Computed values

vdW-DF-C09 predicts that K2BaSnI6 [R3] has a calculated energy gap of 2.89 eV. r2SCAN+rVV10 gives NbMo$_3$SSe$_7$ [P3m1] (+1.6% biaxial strain in the (0001) plane, other dimensions held) a calculated energy gap of 0.00 eV. In the lab, Hf2SSe3 (alloy, P-3m1) shows a band gap of 1.35 eV (300 K, optical absorption edge). HSE gives Hf2SSe3 [P3m1] a calculated energy gap of 1.25 eV. rev-vdW-DF2 predicts that ordered HfS$_{0.5}$Se$_{1.25}$Te$_{0.25}$ [P3m1] has a calculated energy gap of 0.00 eV. HSE06+D3(BJ) predicts that C$_{10}$H$_2$Cl$_2$O$_2$S$_2$ [P2$_1$/c] (at 8 GPa) has a calculated energy gap of 0.78 eV. r²SCAN gives Sr2Zn3Ga4Pb [P-4m2] (+0.8% uniaxial strain along [110]) a calculated energy gap of 0.00 eV. HISS predicts that Rb$_2$TlTb$_3$S$_6$ [C2/m] (at 1 GPa) (remark: doubtful: the k-points may have missed a band edge, or a crossing of bands) has a calculated energy gap of 3.24 eV. GW (G₀W₀@HSE06) gives Ag3GeF7 [R3m] (+1.5% uniaxial strain along [11-20]) a calculated energy gap of 3.95 eV. rev-vdW-DF2 gives calcium bromide (CaBr$_2$) [R$\bar{3}$m] a calculated energy gap of 4.31 eV. HSE gives MoPt$_2$ [Immm] (+2% biaxial strain in the (010) plane) a calculated energy gap of 0.00 eV. GGA-PBEsol predicts that TiAg$_6$Al$_5$ [Cmmm] (on the lattice of TiRu6Al5) has a calculated energy gap of 0.00 eV. r2SCAN0 gives Cd$_2$Hg$_4$S$_3$Se$_3$ [P3m1] (+3.6% biaxial strain in the (0001) plane) a calculated energy gap of 1.16 eV. MGGAC gives CsScMnI6 [P312] (+1.5% biaxial strain in the (0001) plane) a calculated energy gap of 2.54 eV. RS-DDH gives C$_7$H$_{11}$NO$_5$ [P$\bar{1}$] (+1% uniaxial strain along [010]) a calculated energy gap of 5.54 eV. r²SCAN predicts that Sn$_7$S$_5$Se$_2$ [C2/m] has a calculated energy gap of 0.00 eV. HISS predicts that La2MnCo3P4 [P-4m2] (on the lattice of La2MnIr3P4) has a calculated energy gap of 0.00 eV.